Simulation summary

Crystal & Space group & System & Functional & Remark & Result & experiment \\
\hline
Al$_2$CuPt & P$\bar{3}$m1 & - & GGA-PBE & - & volume 16.5 Å³/atom & - \\
hexagonal La2O3 & P-3m1 & -3% biaxial strain in the (0001) plane & GGA-PBE & - & mean electron mass 1.21 m_e & - \\
rutile NbO$_2$ & P4$_2$/mnm & - & LDA (VWN) & - & theoretical band gap 0.00 eV & NbO2 (I41/a): band gap 0.88 eV \\
Al$_2$As$_3$Ga & I$\bar{4}$m2 & -1% [001] uniaxial strain & HSE06@PBE & - & theoretical band gap 1.96 eV & - \\
F$_7$HfNiTl & Cmcm & - & r²SCAN & - & net moment 0.20 μB/atom & - \\
Ba$_2$O$_6$TiZr & P4mm & - & SevenNet-0 (machine-learned potential) & - & volume 14.5 Å³/atom & - \\
Ba2FeTaO6 & P4/mmm & at 3 GPa & GGA-PBEsol & - & lattice constant a 3.962 Å; lattice constant c 8.183 Å; density 7.854 g/cm³; mean distance to the nearest neighbour 2.122 Å; shortest distance from Ta to its first shell of neighbours 1.962 Å; longest distance from Ta to its first shell of neighbours 1.981 Å & - \\
InMnO$_3$ & P6$_3$/mmc & - & GGA-PBEsol & - & density of states within about 0.2 eV of the Fermi level 0.182 states/eV per atom; spin polarisation near the Fermi level 22.00 %; largest spin moment on one atom 3.509 μB & InMnO3 (hexagonal manganite, P63cm): ordered moment 3.25 μB (for Mn, 1.5 K, neutron powder diffraction) \\
AlN & - & isolated sheet, -0.8% equibiaxial in-plane strain & rev-vdW-DF2 & - & energy relative to the unstrained cell 3.710 meV/atom; mean in-plane stress, positive in tension -1.756 N/m & - \\
AlC$_2$CdZr$_4$ & P$\bar{6}$m2 & - & PET-OMAD-S (machine-learned potential) & without LO-TO splitting & top optical phonon 576 cm-1 & - \\
As2Te2Se & R3m & - & PBE+D3(BJ) & - & theoretical smallest direct gap 0.181 eV & - \\
CoPd$_3$Si$_4$ & Pm & (001) in-plane biaxial strain of +2.4%, no out-of-plane cell relaxation & GGA-PBE & doubtful: it includes the strain energy of another functional's geometry & energy relative to the unstrained cell -8.639 meV/atom & - \\
Al$_2$Nb$_3$Ta$_3$ & Pmm2 & using the Nb$_3$Mo$_3$Al$_2$ cell parameters & rSCAN & - & density of states within about 0.2 eV of the Fermi level 1.289 states/eV per atom & - \\
Al$_3$GaO$_8$Zn$_2$ & Cm & -2% [001] uniaxial strain & vdW-DF-C09 & - & theoretical smallest direct gap 2.218 eV & - \\
TiNbN2 & Pmm2 & - & GGA-PBEsol & - & lowest optical phonon at the zone centre (negative if imaginary) 222.2 cm⁻¹ & - \\
CdSb & P4/mmm & on the lattice of InSb & GGA-PBEsol & - & theoretical band gap 0.00 eV & unstrained CdSb (orthorhombic, Pbca): band gap 0.48 eV \\
Al$_2$LaO$_6$Sc & I$\bar{4}$2m & - & PET-OMat-S (machine-learned potential) & without LO-TO splitting & top optical phonon 746 cm-1 & - \\
HfO$_8$Zr$_3$ & P$\bar{4}$m2 & (001)-plane biaxial strain: -1% & GGA-PBE & - & mean electron mass 0.87 m_e & - \\
HfMg$_4$O$_8$Ti & C2/m & - & MACE-MPA-0 (machine-learned potential) & without LO-TO splitting & top optical phonon 672 cm-1 & - \\
IKPtS$_6$ & P312 & (10$\bar{1}$0)-plane biaxial strain: -0.75% & MACE-MPA-0 (machine-learned potential) & - & volume 29.7 Å³/atom & - \\
HfO$_4$Si & Cmmm & - & SevenNet-l3i5 (machine-learned potential) & without LO-TO splitting & top optical phonon 803 cm-1 & HfO4Si (I41/amd): highest zone-centre phonon 1018 cm⁻¹ (Raman spectroscopy) \\
MgTe$_2$Zn & P3m1 & - & GGA-PBE & - & energy of formation -0.65 eV/atom & - \\
CsRbCu2Hf2N4 & I-42m & +1% biaxial strain in the (001) plane & GGA-PBE & - & strain normal to the (001) plane -0.422 % & - \\
ScV2SbO6 & R3 & - & PBE+U & - & volume 11.9 Å³/atom & - \\
CrHO$_2$ & Pm & +2.4% [001] uniaxial strain & GGA-PBEsol & - & net moment 0.00 μB/atom & - \\
Cs$_3$Sr & Pm$\bar{3}$m & - & r²SCAN & - & energy of formation 0.14 eV/atom & - \\
B20 GeRu & P2$_1$3 & - & GGA-PBEsol & - & energy of formation -0.33 eV/atom & - \\
SeSn$_4$Te$_3$ & P4/mmm & (001)-plane biaxial strain: -4.5% & GGA-PBE & - & theoretical band gap 0.00 eV & - \\
HfSSe & P3m1 & at 0.5 GPa & PBE+D3(BJ) & - & lowest optical phonon at the zone centre (negative if imaginary) 109.8 cm⁻¹ & - \\
I$_4$InLi & P$\bar{3}$m1 & - & DFT-LDA & - & density of states within about 0.4 eV of the Fermi level 0.610 states/eV per atom & - \\
BaSrCd4Si4 & Cm & - & GGA-PBEsol & - & lattice constant a 12.18 Å; lattice constant b 4.536 Å; lattice constant c 8.919 Å; density 5.772 g/cm³; mean distance to the nearest neighbour 2.736 Å; β of the conventional cell 113.3 ° & - \\
HfO$_7$Sc$_2$Zr & Cmc2$_1$ & - & SevenNet-0+D3(BJ) (machine-learned potential) & - & lowest optical phonon at the zone centre (negative if imaginary) -173.3 cm⁻¹ & - \\